Calculated properties

Task: estimate the GGA-PBEsol result for orthorhombic MgGaAsO [Pca2₁, no. 29] (remark: doubtful).
Answer: mean electronic relative permittivity 8.822 and long-wavelength refractive index (mean over directions) 2.970

Task: estimate the PBEsol+D3(BJ) result for tetragonal K₄Rb₂Au₄BrCl [I4̄m2, no. 119] (remark: doubtful).
Answer: mean electronic relative permittivity 5.002 and long-wavelength refractive index (mean over directions) 2.237

Q: What does GGA-PBEsol give for triclinic Au₂CdGeSe₂S₂ [P1, no. 1] (remark: doubtful)?
A: The mean electronic relative permittivity is 8.855 and the long-wavelength refractive index (mean over directions) is 2.976.

Task: estimate the GGA-PBEsol result for CdAsO2Cl [P21/m].
Answer: mean electronic relative permittivity 4.561 and long-wavelength refractive index (mean over directions) 2.136

Task: estimate the GGA-PBEsol result for monoclinic Mg₃Te₂S [Cc, no. 9].
Answer: mean electronic relative permittivity 5.304 and long-wavelength refractive index (mean over directions) 2.303

Task: estimate the LDA result for tetragonal SnTiO₃.
Answer: mean electronic relative permittivity 6.808 and long-wavelength refractive index (mean over directions) 2.609

Q: What does r²SCAN give for Cs6B2SO5 [Pm]?
A: The mean electronic relative permittivity is 2.403 and the long-wavelength refractive index (mean over directions) is 1.550.

Task: estimate the LDA result for beta-Ge₃N₄ (at a pressure of 10 GPa).
Answer: mean electronic relative permittivity 4.808, long-wavelength refractive index (mean over directions) 2.193 and birefringence (extraordinary less ordinary index) 0.030
Experiment gives Ge3N4 (Fd-3m) at ambient pressure a refractive index of 2.4 (Brillouin scattering combined with laser ultrasonics).

Q: What does N12 give for SiC3O8 [C2]?
A: The mean electronic relative permittivity is 2.664 and the long-wavelength refractive index (mean over directions) is 1.632.

Q: What does AK13 give for rhombohedral Mg₂Al₃InSe₈ [R3̄m, no. 166]?
A: The mean electronic relative permittivity is 5.533 and the long-wavelength refractive index (mean over directions) is 2.352.

Task: estimate the GGA-PBEsol result for tetragonal Al₄SnSiSe₂ [I4̄, no. 82] (remark: doubtful).
Answer: mean electronic relative permittivity 12.08 and long-wavelength refractive index (mean over directions) 3.476

Task: estimate the GAM result for monoclinic K₄InI₃Br₂ [C2/m, no. 12].
Answer: mean electronic relative permittivity 3.341 and long-wavelength refractive index (mean over directions) 1.828